Task: estimate the r2SCAN result for CaMgF₄ (space group Cmc2₁, No. 36).
Answer: electronic contribution to the dielectric constant 2.07, frequency of the softest optical mode at the Brillouin-zone center 76 cm^-1, highest optical phonon frequency for q → 0 including the nonanalytic term 658 cm^-1 and mean polar phonon frequency 103 cm^-1

Q: What does r2SCAN give for NaPd₃H₄ (space group P4̄3m, No. 215)?
A: The E_form is -0.14 eV per atom.

Task: estimate the LDA result for Y₃Ag₂Hg₃ (space group P6̄2m, No. 189).
Answer: E_form -0.48 eV per atom

Task: estimate the r2SCAN+rVV10 result for Ti2Si2N5 (space group R-3m).
Answer: cell volume per atom 10.0 A^3/atom

Task: estimate the r2SCAN result for Rh8Cu3AlSn4 (space group Pm-3m).
Answer: cell volume per atom 14.7 A^3/atom

Task: estimate the r2SCAN result for Mg₃CuAl₃Si₂ (space group P6̄2m, No. 189).
Answer: theoretical density 3.01 g/cm3, energy relative to competing phases 37 meV/atom, E_coh 3.37 eV per atom and density of states at the Fermi level 0.29 per eV per atom

Q: What does HSE06 give for SrSn2Se4 (space group Ama2)?
A: The calculated direct band gap is 1.62 eV.

Task: estimate the r2SCAN+rVV10 result for Cs₂PdH₄ (space group P4₂/mnm, No. 136).
Answer: E_form -0.35 eV per atom

Task: estimate the r2SCAN+rVV10 result for CaLa₃ON₃ (space group R3m, No. 160).
Answer: net spin moment 0.00 μ_B/atom

Q: What does HSE06 give for Cs₂W₂O₇ (space group R3̄m, No. 166)?
A: The calculated electronic band gap is 6.02 eV.

Task: estimate the r2SCAN+rVV10 result for InSeBr (space group Pmn2₁, No. 31).
Answer: maximum eigenvalue of the hole effective-mass tensor 2.52 m_0, energy separation to the next band at the valence band maximum 0.07 eV, minimum energy separation to the next conduction band for states near the CBM 0.62 eV, minimum splitting between the top two valence bands near the VBM 0.00 eV and mean in-plane effective mass of electrons me* 0.27 m_0

Q: What does r2SCAN+rVV10 give for HfBe₂ (space group P6/mmm, No. 191)?
A: The net spin moment is 0.00 μ_B/atom.

Task: estimate the r2SCAN result for LaSiH (space group Cmcm).
Answer: lowest principal value of ρe-ph at 300 K from the r2SCAN functional 24.28 micro-ohm cm, r2SCAN electrical resistivity anisotropy ratio (max/min) 1.96, r2SCAN electron-phonon resistivity at 77 K in the Ziman approximation 4.16 micro-ohm cm, phonon-limited (1/ρ)(dρ/dT) at T = 300 K 0.422 % per K, r2SCAN Drude scattering time τ at 300 K 20.4 fs and intraband plasma energy at the r2SCAN level 2.64 eV

Task: estimate the r2SCAN+rVV10 result for BaGeF₆ (space group R3̄m, No. 166).
Answer: frequency of the softest optical mode at the Brillouin-zone center -49 cm^-1 and highest optical phonon frequency for q → 0 including the nonanalytic term 659 cm^-1

Q: What does r2SCAN give for Pd₂Sb (space group P6₃/mmc, No. 194)?
A: The E_form is -0.35 eV per atom.

Task: estimate the r2SCAN result for Be₂SiC₂ (space group P4₂/nmc, No. 137).
Answer: net spin moment 0.00 μ_B/atom

Q: What does r2SCAN, from the optical spectrum give for Sr2Pd2SiP (space group P-6m2) (wavelength: 633, thickness: 10)?
A: The Drude plasma energy ħω_p is 5.28 eV.

Q: What does LDA give for AgBiS2 (space group R-3m)?
A: The net spin moment is 0.00 μ_B/atom.

Task: estimate the r2SCAN result for Pt₄B (space group Pmma, No. 51).
Answer: cell volume per atom 14.5 A^3/atom

Task: estimate the r2SCAN+rVV10 result for Ge₄Te₃I₂ (space group P3̄m1, No. 164).
Answer: CBM effective mass 0.51 m_0

Task: estimate the r2SCAN result for YAuAl (space group Pnma, No. 62).
Answer: cell volume per atom 20.7 A^3/atom

Q: What does r2SCAN+rVV10 give for Cs₂Na₂H₃F (space group P4/nmm, No. 129)?
A: The theoretical density is 3.29 g/cm3, the energy relative to competing phases is 20 meV/atom and the E_coh is 2.42 eV per atom.

Q: What does HSE06 give for RbScSe₂ (space group R3̄m, No. 166)?
A: The calculated electronic band gap is 2.29 eV.

Task: estimate the r2SCAN result for BaLaPt₂Sb₂ (space group P3̄m1, No. 164).
Answer: calculated electronic band gap 0.00 eV

Task: estimate the r2SCAN+rVV10 result for K2AgAlAs2 (space group Ibam).
Answer: net spin moment 0.00 μ_B/atom

Task: estimate the r2SCAN result for TiMoSi4 (space group F222).
Answer: theoretical density 5.19 g/cm3, energy relative to competing phases 36 meV/atom, E_coh 5.30 eV per atom and density of states at the Fermi level 0.28 per eV per atom

Task: estimate the r2SCAN result for Sc₃HgC (space group Pm3̄m, No. 221).
Answer: net spin moment 0.13 μ_B/atom

Q: What does HSE06 give for CsHgScS₃ (space group Cmcm, No. 63)?
A: The calculated electronic band gap is 2.98 eV.

Q: What does r2SCAN+rVV10 give for Sb₄S₅I₂ (space group C2, No. 5)?
A: The cell volume per atom is 29.4 A^3/atom.

When ZrSb2 (Pnnm) is measured, the volume is 24.13 Å³/atom (diffraction).
Task: estimate the r2SCAN result for ZrSb2 (space group Pnma).
Answer: cell volume per atom 24.3 A^3/atom

Task: estimate the r2SCAN, of the electrons alone, at long wavelengths result for Ba5O4(O2) (space group Cm).
Answer: index of refraction (n) 1.961 and linear birefringence 0.042

Q: What does r2SCAN+rVV10 give for ordered BaSe₁.₅S₀.₅ (space group Fmm2, No. 42)?
A: The energy relative to competing phases is 29 meV/atom.